* yttrium scandium indium nitride Y2Sc2InN5 (space group I4mm): PBEsol (remark: doubtful: the gap is so narrow that the bands may be inverted) effective mass of electrons 0.20 m0
* Ag4BrClI2 (space group I4mm): PBE+D3(BJ) average volume per atom 26.8 Å^3/atom
* barium nitride Ba2N (space group R-3m): AM05 average volume per atom 32.6 Å^3/atom [expt.: volume = 35.03 Å³/atom (293 K, diffraction)]
* potassium zinc phosphide K4ZnP2 (space group R-3m), Si_P, 1 in 8: PBEsol a 5.601 Å, length of lattice vector c 26.16 Å, average distance from the dopant site to its nearest neighbor 2.290 Å, volume change per atom 1.638 %
* Na2MgCl4 (space group Pbam), (100) surface, 17.2 Å film: PBEsol E_vac − E_CBM 2.76 eV
* YSc3In4Al4N12 (space group P3m1): SevenNet-0+D3(BJ) (machine-learned potential) E_f -0.98 eV per atom
* tetragonal TlSe (space group I4/mcm), (101) surface, 5.4 Å film: PBE0@PBE calculated bandgap 2.19 eV [expt.: bulk TlSe (I4/mcm): band gap = 0.74 eV (298 K)]
* WNbS2Se2 (space group P3m1): PBE+D3(BJ) a 3.287 Å, length of lattice vector c 12.35 Å
* gallium scandium aluminum oxide GaSc2AlO6 (space group R3): PBE (remark: doubtful: it includes the strain energy of another functional's geometry) E_f -2.91 eV per atom
* Au-Cu compound AuCu (space group P-6m2), H_i^{×}, 36-atom cell: PBE largest atomic shift in the host crystal 0.132 Å
* potassium lanthanum hafnium oxide KLaHf2O6 (space group I-42m), (100)-oriented surface, 11.4 Å film: r2SCAN E_vac − E_CBM 1.87 eV
* scandium vanadium nickel nitride ScV3NiN5 (space group Amm2): PBEsol average volume per atom 14.7 Å^3/atom